Crystal, Symmetry, Theory, Mean electron mass [m_e], experiment
zinc-blende ZnS, F-43m, GGA-PBEsol, 0.17, electron mass 0.2 m_e (infrared cyclotron resonance in pulsed fields)
Hf2ZrO6, P-3m1, GGA-PBEsol, 0.89, -